Mg$_{2}$Sb$_{2}$O$_{5}$ in P$\bar{3}$m1, #164 by DFT-LDA → directional harmonic mean hole mass ⟨1/m$_{h}$*⟩⁻¹ 1.539 m_e
TaNbC in P3m1, #156 by WC → density of electronic states g(E) within roughly 0.2 eV on either side of the Fermi level 0.301 states/eV per atom, Fermi velocity averaged over the Fermi surface 3.444 10⁵ m/s
B$_{2}$NP in R3m, #160, Pm order with 50% unlike pairs by PET-MAD-S 1.6 (machine-learned potential) → energy relative to the ordered R3m structure -1.866 meV/atom
InSn$_{2}$NbO$_{6}$ in P4/mmm, #123, on the lattice of InPb2NbO6 by r2SCAN meta-GGA → directional harmonic mean hole mass ⟨1/m$_{h}$*⟩⁻¹ 0.678 m_e
ordered Ga$_{0.25}$In$_{0.75}$Sb in Amm2, #38, +3.6% uniaxial strain along [010] by PBE0 → calculated min. direct gap 0.755 eV
HfZr4O10 in I4/m, -1.5% biaxial strain in the (001) plane by DFT (PBEsol) → mean atomic volume 10.5 A^3/atom
In$_{2}$GaSe$_{3}$ in Immm, #71 by PET-MAD-S 1.6 (machine-learned potential) → ΔH$_{f}$ -0.49 eV per atom
sodium chromium disulfide (NaCrS$_{2}$) in C2/m, #12 by r2SCAN meta-GGA → electron band mass 0.69 m_e
C$_{5}$Si in P3m1, #156, +1.5% biaxial strain in the (0001) plane by PBE0 → calculated bandgap 3.17 eV
KLiNb2O6 in R3 by MACE-MPA-0+D3(BJ) (machine-learned potential) → single-crystal elastic constant C11 123.9 GPa, single-crystal elastic constant C12 20.87 GPa, single-crystal elastic constant C13 34.67 GPa, single-crystal elastic constant C33 183.8 GPa, single-crystal elastic constant C44 -12.32 GPa
B$_{3}$InN$_{2}$As$_{2}$ in P3m1, #156 by DFT (PBEsol) → mean atomic volume 12.2 A^3/atom
Co2PtPd in Cmmm, +2% uniaxial strain along [001] by DFT (PBEsol) → net spin moment 1.19 μB per atom
fcc metallic lead by EAM (force field) → mean atomic volume 30.3 A^3/atom; vs expt.: volume 30.33 Å³/atom (diffraction)
KRbSn$_{2}$O$_{3}$ in R$\bar{3}$m, #166, +0.8% biaxial strain in the (0001) plane by PET-MAD-S 1.6 (machine-learned potential) → strain energy 0.892 meV/atom, mean in-plane stress (negative in compression) 0.781 GPa
SrCaTi$_{2}$O$_{6}$ in I$\bar{4}$2m, #121, +3% shear strain between [100] and [001] by MACE-MPA-0 (machine-learned potential) → strain energy 0.472 meV/atom, shear stress σ$_{s}$ 2.745 GPa
β-copper(II) pyrophosphate in C2/m, #12, -0.5% biaxial strain in the (100) plane by PBE+U+D3(BJ) (remark: not the ground state) → net spin moment 0.18 μB per atom
VW$_{2}$N$_{3}$ in R32, #155, R32 order with 58% unlike pairs by r2SCAN meta-GGA → calculated bandgap 0.00 eV
LaCrGe$_{3}$ in P6$_{3}$/mmc, #194 by WC → mean atomic volume 18.5 A^3/atom; vs expt.: volume 19.20 Å³/atom (295 K, diffraction)
3C-SiC in F-43m by SevenNet-0+D3(BJ) (machine-learned potential) → mean atomic volume 10.3 A^3/atom; vs expt.: volume 10.35 Å³/atom (diffraction)
wurtzite zinc sulphide in P6$_{3}$mc, #186, -1.2% biaxial strain in the (0001) plane by DFT (PBE) (remark: without LO-TO splitting) → ω$_{max}$(Γ) 326 1/cm; vs expt.: unstrained ZnS (F-43m): highest zone-centre phonon 276.9 cm⁻¹ (inelastic neutron scattering at room temperature)
Cu3AsS4 in Pmn21, +0.5% biaxial strain in the (001) plane by DFT (PBE) → mean atomic volume 19.0 A^3/atom; vs expt.: unstrained Cu3AsS4 (Pmn21): volume 18.46 Å³/atom (diffraction)
Ag$_{2}$BiPS$_{4}$ in C2/m, #12 by PET-OMat-S+D3(BJ) (machine-learned potential) → ΔH$_{f}$ -0.16 eV per atom
monoclinic zinc tungstate, -0.75% uniaxial strain along [100] by DFT (PBEsol) → total (electronic + ionic) dielectric constant 18.4; vs expt.: unstrained ZnWO4 (P2/c): static permittivity 16.6
Cr$_{2}$FeRuN in P4/mmm, #123 by DFT (PBE) (remark: without LO-TO splitting) → ω$_{max}$(Γ) 684 1/cm
BaSnGe$_{3}$O$_{9}$ in P$\bar{6}$c2, #188, +2.4% biaxial strain in the (10-10) plane by rigid-ion Morse (force field) → mean atomic volume 16.5 A^3/atom; vs expt.: unstrained BaSnGe3O9 (P-6c2): volume 15.04 Å³/atom (diffraction)
TaMo3S8 in Pmm2, -0.8% uniaxial strain along [001] by DFT (PBE) → density of electronic states g(E) within roughly 0.4 eV on either side of the Fermi level 0.224 states/eV per atom
ordered PtGe$_{0.25}$Si$_{0.75}$ in R3m, #160 by r2SCAN meta-GGA → ΔH$_{f}$ -0.48 eV per atom
zinc-blende CuCl in F-43m, +2% uniaxial strain along [001] by RPBE → strain energy 0.404 meV/atom, tension-positive uniaxial stress 0.348 GPa
CsCl-type TaMo, +5.4% shear strain between [001] and [110] by PET-OMat-S (machine-learned potential) (remark: without LO-TO splitting) → ω$_{max}$(Γ) 227 1/cm
Zr$_{6}$C$_{5}$ in C2/m, #12 by r2SCAN meta-GGA → calculated bandgap 0.00 eV
ordered Cd$_{0.2}$Mg$_{0.8}$Se in I$\bar{4}$m2, #119 by PET-MAD-S 1.6 (machine-learned potential) → ΔH$_{f}$ -1.33 eV per atom
IrIn in Pm$\bar{3}$m, #221, +2% biaxial strain in the (001) plane by PET-OMat-S (machine-learned potential) (remark: without LO-TO splitting) → ω$_{max}$(Γ) 150 1/cm